Calculated properties

formula, symmetry, system, theory, remark, result, experiment
AlInCdO4, R3m, -, PBE, -, calculated density 5.939 g/cc; average nearest-neighbor distance 2.018 Å; mean interatomic distance between cadmium and its 4 nearest neighbouring atoms 2.182 Å, -
ordered Hf0.25Ti0.75O2, Cm, "neutral O monovacancy (VO) (site 4 of 8), 36 atoms/cell", HSE03, -, theoretical widest band gap in the vicinity of the Fermi level 2.954 eV; theoretical gap between the highest occupied and lowest unoccupied levels 0.519 eV, -
ordered In0.5Ga0.5O, P3m1, "two-dimensional structure, number of layers: 3", LDA, -, theoretical bandgap 0.00 eV, -
Au9HgSn2, C2, "(100) surface, 4.4 Å film", PBE, -, average nearest-neighbor distance 2.734 Å; z_max − z_min of the slab's atomic positions 3.023 Å; shortest nearest-neighbor distance 2.726 Å, -
Pd2GeSi, Pmc21, "(010) surface, 18.8 Å film", PBE, -, vacuum work function 4.34 eV, -
fcc Hf, -, "(110)-oriented surface, film thickness 18.7 Å", optB86b-vdW, -, N(E) within ~0.2 eV of E_F 1.395 states/eV per atom, -
SnGaCu6, P-6m2, -, WC, -, N(E) within ~0.4 eV of E_F 0.273 states/eV per atom, -
zinc-blende TiC, F-43m, "(110) surface, 14.9 Å film", PET-OMAD-S (machine-learned potential), -, surface energy γ 1.95 J/m^2, TiC (Fm-3m): mean surface energy 1.19 J/m² (polycrystal)
VBiO4, P4/nbm, "(100)-oriented surface, film thickness 11.2 Å", PBEsol, -, average nearest-neighbor distance 1.818 Å; z_max − z_min of the slab's atomic positions 10.28 Å; shortest nearest-neighbor distance 1.659 Å, -
tetragonal HfO2, -, "(100)-oriented surface, film thickness 7.1 Å", revPBE, -, E_vac − E_CBM 1.72 eV, HfO2 (phase not stated): electron affinity 2.5 eV
AcBa3, P6_3/mmc, "neutral Ac monovacancy (VAc), 24-site supercell, μ_Ba at the Ba-rich limit", r2SCAN+D3(BJ), -, formation enthalpy 1.02 eV, -
ordered AgGa0.5Al0.5O2, P-3m1, "Sc dopant on an Al site (ScAl), 1 out of 4", PET-OMat-S (machine-learned potential), -, substitution energy -0.93 eV, -
GaNaF4, Cmcm, -, PET-MAD-S 1.6 (machine-learned potential), -, "Hill shear modulus 36.04 GPa; aggregate Young's modulus Y (VRH) 91.39 GPa; max. Γ phonon freq. (computed cell) 623.6 cm^-1; isotropic Poisson ratio (VRH) 0.268; aggregate compressional wave velocity V_P 5.600 km/s; speed of sound (shear waves, polycrystal) 3.153 km/s", -
Ca2PI, R-3m, "(11-20)-oriented surface, film thickness 17.2 Å", r2SCAN, -, valence band maximum below the vacuum level 3.95 eV, -
MoNb2N3, P-6m2, "B dopant on a N site (BN) (next to 3 Mo and 3 Nb), 1 out of 12", LAK, doubtful: it includes the strain energy of another functional's geometry, substitution energy 0.11 eV, -
ordered W0.5Mo0.5Se0.5STe0.5, -, two-dimensional structure, HSE06@PBE, -, theoretical bandgap 2.02 eV, -
ordered InSe0.5S0.5, P-6m2, "As dopant on a Se site (AsSe), 1 out of 8", PBE+D3(BJ), "doubtful: the moment doesn't fit the electron count, so bands are partly filled on this k-mesh", M_tot per cell 0.555 Bohr magnetons; maximum atom-resolved spin moment 0.055 Bohr magnetons, -
ordered CrI0.5ClBr1.5, -, two-dimensional structure, PBE, -, net magnetic moment μ 0.75 Bohr magnetons per atom, -
Mo, -, "(110)-oriented surface, film thickness 8.9 Å", r2SCAN+SOC, doubtful: it includes the strain energy of another functional's geometry, surface energy γ 3.08 J/m^2, Mo (Im-3m): mean surface energy 1.96 J/m² (at melting point)
ordered In0.5Ga0.5As, -, "(100)-oriented film, film thickness ca. 12 Å, Miller–Bravais indices {11-20} in the underlying hexagonal lattice", PBE+D4, -, E_vac − E_CBM 4.05 eV, -
Ge3N4, I-43d, -, PBEsol, -, "Vickers hardness (empirical model) 15.09 GPa; aggregate compressional wave velocity V_P 7.476 km/s; speed of sound (shear waves, polycrystal) 4.167 km/s; Debye temperature Θ_D from the average sound velocity 615.8 K", "Ge3N4 (Fd-3m): nanoindentation hardness 31 GPa (polycrystal, nanoindentation)"
Sc2SeTe2, R-3m, -, PBE+D3(BJ), -, cell parameter a 3.931 Å; cell parameter along the c axis 29.05 Å; calculated density 5.436 g/cc; average nearest-neighbor distance 2.816 Å; average interlayer spacing 9.683 Å, -
Zr3Si3N8, R3, "neutral native N interstitial (N_i), 28 atoms/cell", mBJ, -, maximum atom-resolved spin moment 0.161 Bohr magnetons, -
TiCo, Pm-3m, "(110)-oriented surface, film thickness 12.5 Å", PBE, doubtful, N(E) within ~0.2 eV of E_F 0.978 states/eV per atom, -
SnPbSTe, R3m, "neutral Te on the Sn site (TeSn), 28-atom host supercell, chemical potentials taken from the elemental phases", PET-OMAD-S (machine-learned potential), -, formation enthalpy 1.55 eV, -
NaN3, C2/m, "(100) surface, 17.7 Å film", PBEsol, -, surface energy γ 0.15 J/m^2, -
WSeTe, P6_3mc, "two-dimensional structure, number of layers: 2", PBE+D3(BJ), -, average nearest-neighbor distance 2.603 Å; thickness between the outermost atoms 10.15 Å; average interlayer spacing 6.633 Å, -
HfSTe, -, "sheet, under +2% of biaxial strain in its plane", MS2, doubtful, E_vac − E_CBM 4.70 eV, -
ordered Sn0.25Si0.25Ge0.5, P-4m2, -, r2SCAN, -, cell parameter a 4.111 Å; cell parameter along the c axis 5.861 Å, -
zinc-blende HgSe, F-43m, "(110) surface, 17.4 Å film", r2SCAN+rVV10, -, E_vac − E_CBM 5.19 eV, -
FeCl2, R-3m, "two-dimensional structure, number of layers: 4", LDA, -, vacuum work function 5.35 eV, -
zinc-blende GaBi, F-43m, "Se substituting for Bi, 25% Se", r2SCAN, doubtful, N(E) within ~0.4 eV of E_F 0.247 states/eV per atom, -